Simulation summary

HSEsol predicts that neutral N_{C} in CHf4N3 (space group P4/mmm, #123) (periodic cell with 32 atoms) has a density of electronic states g(E) within roughly 0.4 eV on either side of the Fermi level of 0.229 states/eV per atom.
LDA predicts that Si_{Ge} in FeB-type GeZr (1 in every 16 substituted) has a density of electronic states g(E) within roughly 0.4 eV on either side of the Fermi level of 0.322 states/eV per atom.
r²SCAN gives Bi2MnO8Pd3 (space group P-1, #2) a density of electronic states g(E) within roughly 0.4 eV on either side of the Fermi level of 0.166 states/eV per atom, a spin polarisation of the electronic states near the Fermi level of 13.85 % and a largest local spin magnetic moment μ_spin of 2.716 μB.
r2SCAN+rVV10 gives I substituting for S (next to 3 Nb) in NbMoS2Se2 (space group Imm2) (25% I) a density of electronic states g(E) within roughly 0.4 eV on either side of the Fermi level of 0.278 states/eV per atom.
PBEsol predicts that neutral V_{Nb} (5-fold site) in BaNb5O8 (space group P4/m, #83) (periodic cell with 28 atoms) has a density of electronic states g(E) within roughly 0.4 eV on either side of the Fermi level of 0.256 states/eV per atom.
PBEsol predicts that W_{Mo} in Hf2MoZn2 (space group Cmmm, #65) (1 in every 7 substituted) has a density of electronic states g(E) within roughly 0.4 eV on either side of the Fermi level of 0.761 states/eV per atom.
PBEsol predicts that a neutral Sn-on-Au antisite in Ag2AuSn (space group P4/mmm) (32-atom cell) has a density of electronic states g(E) within roughly 0.4 eV on either side of the Fermi level of 0.314 states/eV per atom.
r2SCAN+SOC predicts that Pb_{Si} (4-fold site) in La2Rh4Si3Ti (space group C222, #21) (1 in every 9 substituted) has a density of electronic states g(E) within roughly 0.4 eV on either side of the Fermi level of 0.644 states/eV per atom.
r²SCAN gives AsCu5Pt6 (space group Immm, #71) a density of electronic states g(E) within roughly 0.4 eV on either side of the Fermi level of 0.437 states/eV per atom.
Experiment gives Fe3Pt (Pm-3m) an ordered moment of 2.7 μB (for Fe). HSE06 predicts that L12 Fe3Pt (space group Pm-3m, #221) has a density of electronic states g(E) within roughly 0.4 eV on either side of the Fermi level of 0.583 states/eV per atom, a spin polarisation of the electronic states near the Fermi level of -74.99 % and a largest local spin magnetic moment μ_spin of 3.242 μB.
HSE06 predicts that neutral Ni_{Pd} in Hf2NiPdSi4 (space group Pm, #6) (periodic cell with 32 atoms) has a density of electronic states g(E) within roughly 0.4 eV on either side of the Fermi level of 0.374 states/eV per atom.
SG4 gives HfSiTa (space group Fmmm, #69) a density of electronic states g(E) within roughly 0.4 eV on either side of the Fermi level of 0.466 states/eV per atom.
r2SCAN+rVV10 gives Pt_{Pd} in Ag2PdY3 (space group P4/mmm, #123) (1 in every 4 substituted) a density of electronic states g(E) within roughly 0.4 eV on either side of the Fermi level of 0.677 states/eV per atom.
LDA predicts that neutral V_{Sn} in AgMgSn (space group I4/mmm, #139) (periodic cell with 30 atoms) has a density of electronic states g(E) within roughly 0.4 eV on either side of the Fermi level of 0.369 states/eV per atom.
r2SCAN+rVV10 predicts that Co6Ge2Si (space group P-62m, #189) has a density of electronic states g(E) within roughly 0.4 eV on either side of the Fermi level of 0.849 states/eV per atom, a spin polarisation of the electronic states near the Fermi level of -70.90 % and a largest local spin magnetic moment μ_spin of 1.340 μB.
HISS gives Li_{Cu} in AlCuPt2 (space group Pmmm, #47) (1 in every 8 substituted) a density of electronic states g(E) within roughly 0.4 eV on either side of the Fermi level of 0.184 states/eV per atom.
rev-vdW-DF2 gives Mo3NbSe6Te2 (space group P3m1, #156) a density of electronic states g(E) within roughly 0.4 eV on either side of the Fermi level of 0.257 states/eV per atom.
r²SCAN gives P_{S} (site 1 of 3) in ordered In3Se1.5S2.5 (space group R3m, #160) (1 in every 10 substituted) a density of electronic states g(E) within roughly 0.4 eV on either side of the Fermi level of 0.153 states/eV per atom.
HISS predicts that CSi5Sn2 (space group Pm, #6) has a density of electronic states g(E) within roughly 0.4 eV on either side of the Fermi level of 0.137 states/eV per atom.
LDA predicts that δ′-NTi2 (space group I41/amd, #141) has a density of electronic states g(E) within roughly 0.4 eV on either side of the Fermi level of 0.486 states/eV per atom.
HSE06 predicts that Ag_{Rh} in CRh2RuY (space group Cmmm, #65) (1 in every 12 substituted) has a density of electronic states g(E) within roughly 0.4 eV on either side of the Fermi level of 0.360 states/eV per atom.
r²SCAN predicts that Tl substituting for Al in YGaAl2 (space group P4/mmm) (1 in 16) has a density of electronic states g(E) within roughly 0.4 eV on either side of the Fermi level of 0.330 states/eV per atom.
HSE03 gives In_{Sb} in CuSb2Zr6 (space group P-62m, #189) (16.7% In doping) a density of electronic states g(E) within roughly 0.4 eV on either side of the Fermi level of 0.717 states/eV per atom.
LDA predicts that Au5Ca6Pd (space group Cmmm, #65) has a density of electronic states g(E) within roughly 0.4 eV on either side of the Fermi level of 0.566 states/eV per atom.